Within r²SCAN, Cs2KRbMg2Cd2Sb4 (Fmm2) is found to have a heat of formation of -0.63 eV atom⁻¹.

Within HSE, AgO₂Sc (P6₃/mmc) is found to have a computed band gap of 3.58 eV. In experiments on AgO2Sc (R-3m), the optical gap is 3.8 eV (powder, diffuse reflectance).

Hf substituting for Sc in ScSi2 (C2/c) (1 in 16) was studied in HSE, where its D(E) averaged from about 0.4 eV below to about 0.4 eV above E_F equals 0.306 states/eV per atom.

Within HSE, a (110)-oriented half-Heusler HfRuSb surface (slab thickness = 8.8 Å) (remark: doubtful: it includes the strain energy of another functional's geometry) is found to have a surface energy per unit area of 1.54 J/m^2.

Within GGA-PBEsol, a N-for-C substitution (N_C) in AuC₂Nb₄Si (P-6m2) (1 out of 8) is found to have a D(E) averaged from about 0.4 eV below to about 0.4 eV above E_F of 0.499 states/eV per atom.

Within rev-vdW-DF2, a neutral Sr-on-Ti antisite defect (Sr_Ti) in O₉Sr₃TaTi₂ (P-3m1) (45-atom host supercell, chemical potentials taken from the elemental phases) (remark: doubtful: it includes the strain energy of another functional's geometry) is found to have an E_f of 4.19 eV.

Within LDA, CoCu5Al (I4mm) is found to have a D(E) averaged from about 0.2 eV below to about 0.2 eV above E_F of 0.954 states/eV per atom and a maximum spin magnetic moment on a single atom of 0.000 μ_B.

Within LDA, a (110)-oriented GaInTi₂ surface (P4/mmm) (slab thickness = 8.1 Å) (remark: doubtful: it includes the strain energy of another functional's geometry) is found to have a surface energy per unit area of 1.67 J/m^2.

A (010) film of Cr₂MnO₈Ta (around 10 Å in thickness, indices relative to the ordered structure's axes, outermost O exchanged for S) was studied in r²SCAN (remark: doubtful: the cells may differ in a second way, such as a distortion that only some of them made, so their differences needn't come from the stated change), where its D(E) averaged from about 0.2 eV below to about 0.2 eV above E_F equals 0.284 states/eV per atom, its spin polarisation near the Fermi level equals 97.10 % and its maximum spin magnetic moment on a single atom equals 3.873 μ_B.

Within HSE12s, Al substituting for B in SrCu2B2O6 (I4/mcm) (1 in 8) (remark: not the ground state) is found to have a computed largest eigenvalue gap in the neighborhood of the Fermi level of 4.550 eV, a computed energy gap between occupied and unoccupied states of 4.550 eV, a total spin moment per cell of 8 μ_B and a maximum spin magnetic moment on a single atom of 0.810 μ_B.

A neutral Si monovacancy (V_Si) in Ca₅InSi₂ (Fmmm) (32-atom host supercell, chemical potentials taken from the elemental phases) was studied in GGA-PBEsol, where its E_f equals 1.53 eV.

Within BLYP, HfNi₂Si₂ (I4/mmm) is found to have a D(E) averaged from about 0.4 eV below to about 0.4 eV above E_F of 0.558 states/eV per atom.

Within GAM, a (0001) film of Au₂In₃ (about 13 Å thick, with palladium in place of the outermost indium) (remark: doubtful) is found to have a workfunction of 4.35 eV.

Within r²SCAN, a neutral In monovacancy (V_In) (site 1 of 3) in Al₃As₂In₃N₄ (Cm) (36-atom host supercell, chemical potentials taken from the elemental phases) is found to have an E_f of -0.30 eV.

The (100) surface of PdIn2 (I4/mcm) (13.1 Å film) was studied in BLYP, where its workfunction equals 3.55 eV.

a (100)-oriented Ir₂Pt surface (I4/mmm) (slab thickness = 9.6 Å) was studied in HSE, where its D(E) averaged from about 0.2 eV below to about 0.2 eV above E_F equals 0.942 states/eV per atom.

Within r²SCAN, a neutral P-on-Al antisite defect (P_Al) (site 4 of 4) in Al₄In₂P₅Sb (Cm) (36-atom host supercell, chemical potentials taken from the elemental phases) is found to have an E_f of 3.24 eV.

A Ga-for-Cd substitution (Ga_Cd) in CdTe₄Zn₃ (P1) (1 out of 4) was studied in HSE, where its computed largest eigenvalue gap in the neighborhood of the Fermi level equals 1.598 eV and its computed energy gap between occupied and unoccupied states equals 0.000 eV.

Ag₂AuPt (P-6m2) was studied in GGA-PBEsol, where its D(E) averaged from about 0.2 eV below to about 0.2 eV above E_F equals 0.341 states/eV per atom, its Fermi velocity averaged over the Fermi surface equals 9.256 10⁵ m/s, its Hill shear modulus equals 46.13 GPa, its Hill-averaged Young's modulus equals 126.8 GPa, its second-order elastic constant C11 equals 263.9 GPa and its second-order elastic constant C12 equals 147.4 GPa.

Within HSE, a (101)-oriented CaLa₂Pd₂ surface (P4/mbm) (slab thickness = 12.7 Å) is found to have a computed band gap of 0.00 eV.

a (110)-oriented AlCoCuTa surface (P4mm) (slab thickness = 8.0 Å) was studied in GGA-PBEsol, where its workfunction equals 4.50 eV.

A (001) film of SnTiZr (around 8 Å in thickness, indices relative to the ordered structure's axes, outermost Sn exchanged for Pb) was studied in WC, where its D(E) averaged from about 0.2 eV below to about 0.2 eV above E_F equals 1.474 states/eV per atom.

Within GGA-PBEsol, InScO3 (P63/mmc) is found to have a heat of formation of -2.59 eV atom⁻¹.

Ag₂Ba₃Pd₇ (C2/m) was studied in GGA-PBEsol, where its D(E) averaged from about 0.4 eV below to about 0.4 eV above E_F equals 0.336 states/eV per atom.

Within GGA-PBEsol, a neutral Si vacancy (next to 4 Co, 2 Ge and 2 Ni) in Co2Ni2GeSi3 (Pm) (32-atom cell) is found to have a D(E) averaged from about 0.4 eV below to about 0.4 eV above E_F of 0.467 states/eV per atom.

Within GGA-PBEsol, Al₂AsGaIn₃P₅ (Cm) is found to have a CBM effective mass of 0.11 m₀.

A Pt-for-Ir substitution (Pt_Ir) in Al₃Ir (P4₂/mnm) (1 out of 8) was studied in optB88-vdW, where its computed energy gap between occupied and unoccupied states equals 0.000 eV.

Within MACE-MPA-0 (machine-learned potential), Cs₄SSe₂Te₃ (P1) is found to have a heat of formation of -0.80 eV atom⁻¹.

A Bi-for-Zn substitution (Bi_Zn) (site 1 of 3) in HgTe₂Zn (P1) (1 out of 6) was studied in GGA-PBEsol (remark: doubtful), where its ΔE_sub equals 1.65 eV.

Within r2SCAN+rVV10, GeIn₄SnTe₈ (C2/m) is found to have a D(E) averaged from about 0.4 eV below to about 0.4 eV above E_F of 0.247 states/eV per atom.

a (11-20)-oriented Cd₂Se₃Zn surface (P3m1) (slab thickness = 10.5 Å) was studied in HISS, where its computed band gap equals 2.62 eV. Experiment gives bulk Cd2Se3Zn (alloy, P63mc) a band gap of 1.99 eV (295 K, photoluminescence).

Within SevenNet-0 (machine-learned potential), AgAu₂ (I4/mmm) is found to have a heat of formation of -0.04 eV atom⁻¹.